{"formula": "orthorhombic MoWSiN", "sg": "Pmm2", "case": "+3% strain applied along the [010] axis", "xc": "DFT (PBE)", "longest Mo–neighbour distance in the first coordination sphere [Å]": 2.191, "mean transverse strain ε_trans [%]": -0.782}
{"formula": "tetragonal SnZrPb2O6", "sg": "P4mm", "xc": "DFT (PBEsol)", "heat of formation [eV per atom]": -2.03}
{"formula": "monoclinic Zn2MgO3", "sg": "C2/m", "case": "C2/m ordered phase, 44% dissimilar pairs", "xc": "DFT (PBEsol)", "heat of formation [eV per atom]": -1.83}
{"formula": "VSnTe4", "sg": "P2/m", "xc": "rVV10", "remark": "not the ground state", "electronic density of states near the Fermi level (within about 0.2 eV) [states/eV per atom]": 0.791, "spin polarization near E_F [%]": 30.03, "maximum site-projected spin moment [Bohr magnetons]": 1.117}
{"formula": "tetragonal FeSr2Sb2O6", "sg": "I4/mmm", "xc": "PBE+U", "maximum site-projected spin moment [Bohr magnetons]": 4.160}
{"formula": "BaSrTi2O6", "sg": "Pm", "case": "+2.4% biaxial strain in the (100) plane", "xc": "DFT (PBEsol)", "cell length a [Å]": 3.881, "lattice constant b [Å]": 4.028, "lattice parameter c [Å]": 8.090, "density [g/cm3]": 5.470, "⟨d_NN⟩ [Å]": 2.077, "longest Sr–neighbour distance in the first coordination sphere [Å]": 2.922}
{"formula": "AlTaO4", "sg": "P-4m2", "xc": "DFT (PBEsol)", "heat of formation [eV per atom]": -2.80}
{"formula": "orthorhombic Sn8AgAu", "sg": "C222", "xc": "DFT (PBEsol)", "volume [A^3/atom]": 24.8}
{"formula": "tetragonal ordered In0.25Ga0.75Sb", "sg": "P-4m2", "xc": "DFT (PBEsol)", "⟨d_NN⟩ [Å]": 2.677, "cell length a [Å]": 4.398, "lattice parameter c [Å]": 12.44, "average of the 4 shortest interatomic distances from the Sb site [Å]": 2.695}
{"formula": "monoclinic BiNa6SbO8", "sg": "P2", "xc": "SevenNet-0 (machine-learned potential)", "heat of formation [eV per atom]": -1.55}
{"formula": "β-magnesium chloride", "xc": "HSE06@PBE", "calculated smallest valence-to-conduction band gap at the same k-point [eV]": 6.918, "measured": "MgCl2 (R-3m): band gap = 9.2 eV"}
{"formula": "tetragonal Hf2LaNaO6", "sg": "I-42m", "case": "+2% strain applied along the [001] axis", "xc": "DFT (PBEsol)", "remark": "doubtful", "E(ε) − E(0) [meV atom⁻¹]": 4.636}
{"formula": "hexagonal zinc sulfide", "sg": "P6_3mc", "case": "initialized in form 1 of P63mc", "xc": "MACE-MPA-0 (machine-learned potential)", "volume [A^3/atom]": 20.2, "measured": "volume = 19.78 Å³/atom (16-layer polytype, diffraction)"}
{"formula": "zinc-blende Si0.5Ge0.5", "xc": "DFT (PBE)", "ΔE relative to I-4m2 [meV atom⁻¹]": -296.4}
{"formula": "monoclinic Ni3PdGeSi3", "sg": "Pm", "xc": "SevenNet-l3i5 (machine-learned potential)", "volume [A^3/atom]": 13.2}
{"formula": "β-dimolybdenum nitride", "case": "biaxially strained by +2% in the (001) plane", "xc": "DFT (r2SCAN)", "volume [A^3/atom]": 12.2, "measured": "unstrained Mo2N (I41/amd): volume = 11.76 Å³/atom (diffraction)"}